DFT results

At the r2SCAN level, YHf2Ru3 (space group P4/mmm) shows an atomic volume of 18 Å³ per atom.
According to r2SCAN, Sr2AuScO6 (space group Fm-3m) has an atomic volume of 13 Å³ per atom.
According to r2SCAN, SrPd3Ag2 (space group P6/mmm) has an atomic volume of 20 Å³ per atom.
According to r2SCAN, YNbB4 (space group P6/mmm) has an atomic volume of 10 Å³ per atom.
According to r2SCAN+rVV10, AgPd4Te8 (space group F-43m) has an atomic volume of 27 Å³ per atom.
At the r2SCAN level, MgRh4B4 (space group P42/nmc) shows an atomic volume of 11 Å³ per atom.
At the r2SCAN level, CePuH4 (space group P4/mmm) shows an atomic volume of 13 Å³ per atom.
At the r2SCAN+U level, CsSrPuBr6 (space group P-31c) shows an atomic volume of 45 Å³ per atom.
According to r2SCAN, Ni2RuSe4 (space group P-1) has an atomic volume of 17 Å³ per atom.
At the r2SCAN+rVV10 level, C7H7CuNO6 (space group C2/c) shows an atomic volume of 9 Å³ per atom. Measurements on C7H7CuNO6 (C2/c) find a volume of 9.90 Å³/atom (298 K, diffraction).
At the r2SCAN+rVV10 level, Hg3SnSe2F6 (space group P-3m1) shows an atomic volume of 20 Å³ per atom.
According to r2SCAN+rVV10, Rb2Na2BaSb2 (space group R-3m) has an atomic volume of 37 Å³ per atom.